We ran PBEsol on Nb2Al3Pt3 [Pmmm] (1 + 1 superlattice) and found that its E_form is -0.60 eV atom⁻¹.

We ran r²SCAN on Pt10CdIn [Cmmm] (2 + 2 superlattice) and found that its average distance d_avg from Cd to the 12 nearest atoms is 2.830 Å.

We ran r²SCAN on Hf2TaNbCr8 [P-4m2, tetragonal] (2/2 SL) and found that its V/N is 14.1 Å^3/atom.

We ran r²SCAN on Sc3InSe6 [R3] and found that its electron effective mass m* is 0.79 m_e.

When ZrTaNbMoS8 [Pm, monoclinic] (2/2 SL) is calculated with HSE06+D3(BJ), the magnetic moment per atom is 0.11 Bohr magnetons per atom.

When AgCuCoSn [Pmmm, orthorhombic] is calculated with OFR2, the N(E) within ~0.4 eV of E_F is 0.702 states/eV per atom.

We ran SevenNet-l3i5 (machine-learned potential) on Fe2Co2Ni3Pd3 [Pm] (1 + 1 superlattice) and found that its V/N is 12.6 Å^3/atom.

When BaSrNi2S6 [P-3m1] (2 + 2 superlattice) is calculated with v2-sregTM (remark: doubtful: the average over energy may be far from the value at the Fermi level itself, and can even change the other way), the N(E) within ~0.4 eV of E_F is 0.417 states/eV per atom.

When Ti2AgAu [P2/m, monoclinic] (2/2 SL) is calculated with r²SCAN, the magnetic moment per atom is 0.62 Bohr magnetons per atom.

When MoAs [I4_1md, tetragonal] is calculated with PBEsol, the N(E) within ~0.4 eV of E_F is 0.655 states/eV per atom, the Voigt–Reuss–Hill shear modulus is 91.37 GPa, the Young's modulus (Voigt–Reuss–Hill average) is 238.5 GPa, the elastic stiffness c11 is 323.7 GPa, the elastic stiffness c12 is 170.0 GPa and the elastic stiffness c13 is 151.2 GPa.

When Ba2Au2GaSn [Pmc21] (1 + 1 superlattice) is calculated with HISS, the calculated energy gap is 0.00 eV.

When HfZrNb2 [Cmm2] is calculated with HSE06, the E_form is 0.13 eV atom⁻¹.

We ran r²SCAN on V4MoWMnFe [Pm, monoclinic] (2/2 SL) (remark: doubtful: the cells may be in different spin or electronic states, so their differences needn't come from the stated change) and found that its magnetic moment per atom is 0.10 Bohr magnetons per atom.

We ran r2SCAN+D3(BJ) on TiSnS4 [C2/m, monoclinic] and found that its V/N is 21.3 Å^3/atom.

We ran PBEsol on Ag2Ga [Cmcm] and found that its N(E) within ~0.4 eV of E_F is 0.281 states/eV per atom.

We ran EAM (force field) on Ni4Au [Immm, orthorhombic] and found that its V/N is 12.2 Å^3/atom.

We ran SOGGA on Pb2CdSnSe2S2 [P2/m, monoclinic] (2/2 SL) and found that its E_form is -0.48 eV atom⁻¹.

We ran r2SCAN+D4 on BaSrCu2Si4 [Amm2, orthorhombic] (1/1 SL) and found that its E_form is -0.32 eV atom⁻¹.

When Rb2ZrI6 [Fm-3m, cubic] is calculated with PET-OMat-S (machine-learned potential), the Voigt–Reuss–Hill shear modulus is 4.70 GPa, the Young's modulus (Voigt–Reuss–Hill average) is 12.04 GPa, the elastic stiffness c11 is 13.56 GPa, the elastic stiffness c12 is 6.90 GPa, the elastic stiffness c44 is 5.93 GPa and the Hill-averaged Poisson ratio is 0.280.

When LaAlTe2 [Pm, monoclinic] is calculated with PBEsol+D3(BJ), the calculated energy gap is 0.29 eV.

When MgMoN2 [P63/mmc] is calculated with r²SCAN, the V/N is 9.6 Å^3/atom. Measurements on MgMoN2 (P63/mmc) find a volume of 9.68 Å³/atom (298 K, diffraction).

When Hf2Ga [I4/mcm, tetragonal] is calculated with LAK (remark: doubtful: it includes the strain energy of another functional's geometry), the E_form is -0.43 eV atom⁻¹.

We ran CAM-B3LYP on ZnGa2Se4 [P-42m, tetragonal] and found that its calculated energy gap is 4.62 eV. In the lab, ZnGa2Se4 (phase not stated) shows a band gap of 2.2 eV (298 K, approximate).

We ran LDA on C15 ZrMn2 [Fd-3m] (remark: doubtful) and found that its magnetocrystalline anisotropy per atom (positive favours an easy axis over an easy plane) is 0.000 meV per atom, its magnetocrystalline anisotropy energy density (positive for an easy axis) is 0.000 MJ/m³ and its orbital part of the moment on the most strongly magnetic element is -0.002 μ_B.